Simulation summary

compound & space group & theory & remark & result & experimental value \\
\hline
zinc-blende AlN & - & r2SCAN+D3 & - & ΔEf -1.65 eV per atom & AlN (P63mc): formation enthalpy = -318 kJ/mol (298.15 K) \\
yttrium gallium garnet (Ga5Y3O12) & - & revPBE & - & longitudinal velocity of sound 6.70 km/s; shear-wave speed 3.74 km/s; T_Debye 539 K & Debye temperature = 584.5 K (garnet) \\
Mo10Ag6O33 & P-1, triclinic & hybrid DFT (HSE06) & it relaxed far from the starting structure & a 7.542 Å; unit-cell edge length b 8.530 Å; lattice parameter c 11.592 Å; α 87.88 degrees; beta 76.45 degrees; unit cell angle ∠(a, b) 76.84 degrees & - \\
dwornikite (NiSO4·H2O) & - & r2SCAN+U & - & B0 68 GPa & bulk modulus = 63.4 GPa (single crystal, single-crystal XRD in a diamond-anvil cell to 2.3 GPa) \\
AuCd-type PtMo & - & r2SCAN, corrected for spin-orbit coupling & - & ΔEf -0.34 eV per atom & - \\
Hf3Si2 & P4/mbm & r2SCAN-L & - & volume per atom 18.0 Å^3/atom & - \\
Mn2BaP2 & I4/mmm, tetragonal & revTPSS & - & μ_spin(Mn) 3.03 μ_B & ordered moment = 4.2 μB (ThCr2Si2-type tetragonal, powder, for Mn, neutron diffraction) \\
B2 GaRh & Pm-3m, cubic & optB86b-vdW & - & volume per atom 13.7 Å^3/atom & volume = 13.55 Å³/atom (diffraction) \\